Calculated properties

Compound  Space group  Case  experiment  Functional  Remark  Result
CaSnF6  R-3  Ga substituting for Sn, 1 in 4  -  PBE  doubtful  ΔE_sub 3.03 eV
BiCuSeO  P4/nmm, no. 129  -  band gap 0.82 eV (ZrSiCuAs type)  HSE06  -  calculated energy band gap 1.33 eV
beta-GaSe  P63/mmc  sheet, 1 layer  GaSe (P63/mmc): band gap 2.3 eV (film, 3 layers, 77 K, scanning tunnelling spectroscopy)  HSE06@PBE  -  calculated energy band gap 2.86 eV
InSbTe3  R3m, no. 160  two-dimensional structure, thickness of 2 layers  -  PBE+D3(BJ)  -  vacuum work function 4.47 eV
GaAlSb2  P-4m2  -  -  PBE  -  average volume per atom 30.0 Å³/atom
SnSi2  I4/mmm, no. 139  (110) slab, 9.4 Å thick film  -  PBEsol  -  mean nearest-neighbour (NN) spacing 2.639 Å; film thickness t from the outermost nuclear positions 6.990 Å; minimum atomic pair distance r_min 2.453 Å
orthorhombic Sb2Se3  Pnma, no. 62  two-dimensional structure, 1-layer-thick film  Sb2Se3 (orthorhombic, Pbnm setting, Pnma): ionisation energy 5.13 eV ((100) face, XPS valence band edge and secondary electron cut-off)  HSE06@PBE  -  ionization potential (IP) 5.62 eV
Zr2N2O  Cm, no. 8  -  -  PBEsol  -  calculated energy band gap 1.62 eV
Sn3SiGe4  P-43m  neutral Si-on-Sn antisite, 32-atom cell  -  PBE  -  average displacement of first-nearest-neighbor atoms away from the defect site -0.182 Å; maximum host-atom displacement 0.182 Å
AgCu3O2  Cmce, no. 64  (110) slab, 4.4 Å thick film  -  PBEsol+U+D3  doubtful: the cells may differ in a second way, such as a distortion that only some of them made, so their differences needn't come from the stated change  electron affinity (EA) 4.55 eV
Pb2SSe  P4/nmm, no. 129  (100) slab, 8.6 Å thick film  -  r²SCAN  -  electron affinity (EA) 3.38 eV
Pt2Pd3  Immm  (110) surface, 9.1 Å film  -  PBE  -  surface energy σ 1.39 J/m²
InGa2Bi3  P3m1, no. 156  -  -  PBEsol  -  N(E) within ~0.4 eV of EF 0.135 states/eV per atom; isotropic shear modulus μ (Hill approximation) 17.60 GPa; polycrystalline Young's modulus (Hill) 46.04 GPa; single-crystal elastic constant C11 65.55 GPa; single-crystal elastic constant C12 28.54 GPa; single-crystal elastic constant C13 24.89 GPa
ScTaO4  I-4m2, no. 119  (100) slab, 3.9 Å thick film  -  PBEsol  -  surface energy σ 0.74 J/m²
LaPt2GeSi  -  (010) film, about 11 Å thick ({100} on the underlying tetragonal axes), with Sc for the outermost La  -  PBE  -  N(E) within ~0.2 eV of EF 0.522 states/eV per atom
CaFCl  P63/mmc, no. 194  (11-20) slab, 7.8 Å thick film  -  revPBE  -  calculated min. direct gap 5.400 eV
TaNO  C2/m  (001) surface, 19.2 Å film  -  PBE  -  electron affinity (EA) 4.34 eV
anti-CdCl2-type Cs2O  R-3m, no. 166  (11-20) slab, 4.1 Å thick film  bulk Cs2O (R-3m): smallest direct gap 2.2 eV (powder, 4.2 K, optical absorption)  SCAN  -  calculated min. direct gap 1.030 eV
NiFe  C2/m  (100) surface, 16.4 Å film  -  PBE  -  surface energy σ 2.03 J/m²
GaAlB2N4  P3m1, no. 156  neutral N monovacancy (next to 4 B), cell size N_atoms = 32  -  LDA  -  average displacement of first-nearest-neighbor atoms away from the defect site 0.173 Å; maximum host-atom displacement 0.271 Å
Co3Fe  Pm-3m, no. 221  -  -  PBE  -  magnetic moment per atom 1.87 μB/atom
HfZr5C2N4  Pm, no. 6  -  -  PET-OMat-S (machine-learned potential)  -  bulk modulus 233 GPa
PdNi2  Immm, no. 71  (010) slab, 7.0 Å thick film  -  PBEsol  -  magnetic moment per atom 0.59 μB/atom
TiSnS3Se  P3m1, no. 156  neutral antisite Sn on the Ti sublattice, 24-atom cell, chemical potentials of the pure elements  -  PET-OMat-S+D3(BJ) (machine-learned potential)  -  ΔEf 2.80 eV